First-principles data

1. C4H6N4O3S2 (P-1), -0.5% equibiaxial strain in (100): PET-MAD-S 1.6+D3(BJ) (machine-learned potential) atomic volume 10.5 Å³ per atom [measured: unstrained C4H6N4O3S2 (P-1): volume 10.81 Å³/atom (100 K, diffraction)]